DFT results

At the PET-OMat-S (machine-learned potential) level, ScAl2GaN4 (space group #166) shows a cell volume per atom of 9.5 A^3/atom.
According to MACE-MPA-0 (machine-learned potential), SrSnP (space group #129) has a cell volume per atom of 28.9 A^3/atom.
According to DFT (PBEsol), griceite (LiF) (6 GPa) has a cell volume per atom of 7.5 A^3/atom. As measured, LiF (Fm-3m) at ambient pressure has a volume of 8.17 Å³/atom (diffraction).
At the PET-MAD-S 1.6+D3(BJ) (machine-learned potential) level, ZnO (space group #216) (+0.75% (001) biaxial strain) shows a cell volume per atom of 11.7 A^3/atom. Measurements on unstrained ZnO (P63mc) find a volume of 11.80 Å³/atom (diffraction).
At the DFT (PBEsol) level, InAlN2 (space group R3m) shows a cell volume per atom of 12.9 A^3/atom.
According to WC, RbO3Br (space group #160) (+1% (0001) biaxial strain) has a cell volume per atom of 18.1 A^3/atom.
According to PET-OMAD-S (machine-learned potential), Sb2GaP2As (space group #119) has a cell volume per atom of 25.6 A^3/atom.
At the DFT (PBEsol) level, NbWGe4 (space group P4/mmm) shows a cell volume per atom of 15.4 A^3/atom.
At the PET-OMat-S (machine-learned potential) level, w-BN (space group #186) (+1.6% (11-20) biaxial strain) shows a cell volume per atom of 6.1 A^3/atom. Experiment gives unstrained BN (F-43m) a volume of 5.91 Å³/atom (diffraction).
At the DFT (PBE) level, AlBN2 (space group #160) shows a cell volume per atom of 8.4 A^3/atom.
According to DFT (r2SCAN), NbRuPtAl (space group #99) has a cell volume per atom of 14.9 A^3/atom.
At the DFT (PBEsol) level, La2BiSb (space group #123) shows a cell volume per atom of 34.3 A^3/atom.
At the Stillinger-Weber (force field) level, zinc-blende CdS shows a cell volume per atom of 24.8 A^3/atom. Measurements on it find a volume of 24.81 Å³/atom (diffraction).
According to GFN1-xTB (tight binding), GeSiC2 (space group #115) (-1% (100) biaxial strain) has a cell volume per atom of 11.6 A^3/atom.
At the SevenNet-0 (machine-learned potential) level, B2 RuAl (space group #221) (+2.4% (001) biaxial strain) shows a cell volume per atom of 13.9 A^3/atom. As measured, unstrained RuAl (Pm-3m) has a volume of 13.39 Å³/atom (diffraction).
According to RPBE, NiAl2 (space group #164) has a cell volume per atom of 14.0 A^3/atom.
At the DFT (r2SCAN) level, ZrVN (space group #129) shows a cell volume per atom of 12.7 A^3/atom.
At the MACE-MPA-0 (machine-learned potential) level, RuIrGeSi (space group #99) shows a cell volume per atom of 13.6 A^3/atom.
At the DFT (PBEsol) level, fluorite-type SrCl2 (space group Fm-3m) shows a cell volume per atom of 27.5 A^3/atom. Experimentally, SrCl2 (Fm-3m) has a volume of 28.30 Å³/atom (diffraction).
According to DFT (r2SCAN), Ti2NbCN2 (space group #107) has a cell volume per atom of 10.2 A^3/atom.
According to DFT (PBE), KO3Br (space group #160) has a cell volume per atom of 18.8 A^3/atom. When it is measured, the volume is 16.95 Å³/atom (diffraction).
At the DFT (PBE) level, CuIr (space group #123) shows a cell volume per atom of 13.4 A^3/atom.
At the DFT (PBE) level, rock-salt TiC (space group Fm-3m) (-0.5% uniaxial strain along [111]) shows a cell volume per atom of 10.1 A^3/atom. As measured, unstrained TiC (Fm-3m) has a volume of 10.13 Å³/atom (diffraction).
At the DFT (PBEsol) level, rock-salt MgO (+1% (110) biaxial strain) shows a cell volume per atom of 9.5 A^3/atom. Measurements on unstrained MgO (Fm-3m) find a volume of 9.34 Å³/atom (diffraction).